{"formula": "Nb₄C₃N", "sg": "No. 65", "xc": "PBEsol", "electron-phonon coupling constant λ": 0.704, "electrons' mean free path at 300 K [nm]": 4.597}
{"formula": "Y₂Pt₂Au", "sg": "No. 71", "xc": "r2SCAN", "electron-phonon coupling constant λ": 0.267, "electrons' mean free path at 300 K [nm]": 10.66}
{"formula": "HfTaTi₂N₄", "sg": "No. 25", "case": "on the lattice of HfZrTi2N4", "xc": "PBEsol", "electron-phonon coupling constant λ": 0.473, "electrons' mean free path at 300 K [nm]": 5.177}
{"formula": "MgRuCoSi", "sg": "No. 216", "xc": "r2SCAN", "electron-phonon coupling constant λ": 0.144, "electrons' mean free path at 300 K [nm]": 24.88}
{"formula": "TiMo7", "sg": "Im-3m", "xc": "PBEsol", "electron-phonon coupling constant λ": 0.259, "electrons' mean free path at 300 K [nm]": 17.02}
{"formula": "TaNb₆Pd", "sg": "No. 200", "xc": "PBEsol", "remark": "doubtful", "electron-phonon coupling constant λ": 1.443, "electrons' mean free path at 300 K [nm]": 0.935}
{"formula": "RhCu₂", "sg": "No. 71", "xc": "r2SCAN", "electron-phonon coupling constant λ": 0.273, "electrons' mean free path at 300 K [nm]": 9.476}
{"formula": "MgPtZn", "sg": "No. 38", "xc": "r2SCAN", "electron-phonon coupling constant λ": 0.285, "electrons' mean free path at 300 K [nm]": 16.03}
{"formula": "MgSc₂Al", "sg": "No. 225", "xc": "r2SCAN", "electron-phonon coupling constant λ": 0.184, "electrons' mean free path at 300 K [nm]": 8.507}
{"formula": "Ni₆Zn₂C", "sg": "No. 225", "xc": "PBEsol", "remark": "doubtful", "electron-phonon coupling constant λ": 0.059, "electrons' mean free path at 300 K [nm]": 33.32}
{"formula": "IrRu₃", "sg": "No. 221", "xc": "PBEsol", "electron-phonon coupling constant λ": 0.583, "electrons' mean free path at 300 K [nm]": 6.417}
{"formula": "NbO", "sg": "No. 221", "case": "at 2.5 GPa", "xc": "PBEsol", "electron-phonon coupling constant λ": 0.460, "electrons' mean free path at 300 K [nm]": 9.372}
{"formula": "orthorhombic OsB₂", "sg": "No. 59", "case": "+2% biaxial strain in the (001) plane, other dimensions held", "observed": "unstrained OsB2 (orthorhombic, Pmmn): electron–phonon coupling constant = 0.41 (ceramic, by McMillan's formula, heat capacity and Tc)", "xc": "PBEsol", "electron-phonon coupling constant λ": 0.539, "electrons' mean free path at 300 K [nm]": 5.435}
{"formula": "RhCu₂Al₄", "sg": "No. 65", "xc": "r2SCAN", "electron-phonon coupling constant λ": 0.219, "electrons' mean free path at 300 K [nm]": 21.41}
{"formula": "ordered Hf₀.₇₅Zr₀.₂₅", "sg": "No. 25", "case": "on the lattice of Sc3Zr", "xc": "PBEsol", "electron-phonon coupling constant λ": 0.480, "electrons' mean free path at 300 K [nm]": 4.024}
{"formula": "TaV₂CN₂", "sg": "No. 8", "case": "on the lattice of TaNb2CN2", "xc": "r2SCAN", "remark": "doubtful", "electron-phonon coupling constant λ": 0.838, "electrons' mean free path at 300 K [nm]": 1.169}